Simulation summary

Compound & Space group & System & experimental value & Functional & Remark & Result \\
\hline
alpha-MnS & Fm-3m & on the r2SCAN structure & - & CAM-B3LYP & - & computed least direct gap 6.33 eV \\
lanthanum calcium oxyborate & Cm & - & - & MS2 & - & formation energy -3.0 eV per atom \\
tetragonal Br₅CsPb₂ & - & - & - & r²SCAN & - & volume 35 Å³ per atom \\
inverse spinel iron orthotitanate & Imma & - & Fe2TiO4 (Fd-3m): volume = 11.14 Å³/atom (diffraction) & rVV10 & - & volume 11 Å³ per atom \\
chalcopyrite AgFeSe2 & I-42d & - & - & rev-vdW-DF2 & - & formation energy -0.1 eV per atom \\
otavite (CdCO3) & R-3c & - & - & vdW-DF-cx & - & isotropic shear modulus 34.6 GPa; isotropic Young's modulus 93.1 GPa; isotropic Poisson's ratio 0.347; elastic constant C11 186 GPa; elastic constant C12 97.2 GPa; elastic constant C13 77.3 GPa \\
L12-ordered Fe₃Pt & - & - & volume = 12.97 Å³/atom (diffraction) & optB88-vdW & - & volume 13 Å³ per atom \\
tetragonal pentamolybdenum trisilicide & I4/mcm & - & formation enthalpy = -309.8 kJ/mol (tetragonal) & r2SCAN0 & - & formation energy -0.4 eV per atom \\
akermanite dicalcium magnesium disilicate & - & - & refractive index = 1.63 (akermanite, at 589 nm, single value for birefringent crystal), size of the birefringence = 0.006 (åkermanite) & PBEsol & of the electrons alone, at long wavelengths & refractive index 1.72; birefringence 0.00977 \\
perovskite barium stannate & - & - & bulk modulus = 146 GPa (cubic, ceramic) & PET-OMat, Reuss's bound at 300 K, on a structure that the potential relaxed and DFT didn't & - & bulk modulus 126 GPa \\
GdVO4 & I41/amd & - & volume = 13.86 Å³/atom (293 K, diffraction) & PBE+U & - & volume 14 Å³ per atom \\
chalcopyrite CuGaS2 & I-42d & - & volume = 18.72 Å³/atom (diffraction) & r2SCAN0 & - & volume 19 Å³ per atom \\